{"formula": "rhombohedral Ta4Se2S5", "sg": "#146", "xc": "r2SCAN+rVV10", "remark": "with most of the surface rearranged", "mean surface energy of the equilibrium shape [J/m²]": 0.99, "share of the equilibrium shape on its main form of face [%]": 30, "flatness of the equilibrium shape": 1.78, "elongation of the equilibrium shape": 1, "sphericity of the equilibrium shape": 0.90, "formation energy of a 5 nm particle [eV per atom]": -1.023}
{"formula": "monoclinic Ca2AlNbO6(001) slab", "sg": "#14", "xc": "r²SCAN", "surface energy [J/m²]": 1.41}
{"formula": "ottemannite ditin trisulfide", "xc": "r2SCAN+rVV10", "density [g/cm³]": 4.67, "energy above competing phases [meV/atom]": -1, "cohesive energy [eV/atom]": 3.76, "observed": "density 4.806 g/cm³ (ottemannite, calculated from X-ray cell)"}
{"formula": "Fe2(SO4)3", "sg": "R-3", "xc": "r2SCAN+rVV10", "net moment [μB per atom]": 0.00}
{"formula": "tetragonal BaCrP", "sg": "#129", "xc": "r2SCAN+rVV10", "exfoliation energy [meV/Å²]": 35.0, "exfoliation energy without the dispersion term [meV/Å²]": 26.0}
{"formula": "monoclinic Nb2TeSe3I4", "sg": "#8", "xc": "r2SCAN+rVV10", "energy of formation [eV per atom]": -0.63}
{"formula": "chalcopyrite-type BeSiP2", "xc": "r²SCAN", "volume [Å³ per atom]": 16.7}
{"formula": "monoclinic LiY2CuSe4", "sg": "#14", "xc": "r²SCAN", "net moment [μB per atom]": 0.00}
{"formula": "cubic HfMo2", "sg": "#227", "xc": "r²SCAN", "root-mean-square Fermi velocity [10⁵ m/s]": 6.14, "plasma frequency along a [eV]": 5.13, "plasma frequency along b [eV]": 5.13, "plasma frequency along c [eV]": 5.13}
{"formula": "orthorhombic LiCu3(100) slab", "sg": "#59", "xc": "r²SCAN", "work function [eV]": 4.07}
{"formula": "trigonal Ti3Ag2B4", "sg": "#164", "xc": "r²SCAN", "density [g/cm³]": 6.40, "energy above competing phases [meV/atom]": 60, "cohesive energy [eV/atom]": 5.66, "states at Fermi level [per eV per atom]": 0.39}
{"formula": "LiGaTe2", "sg": "Pna21", "case": "against: water", "xc": "G0W0@r2SCAN", "computed band gap by G0W0 [eV]": 2.89, "observed": "LiGaTe2 (I-42d): band gap 2.41 eV"}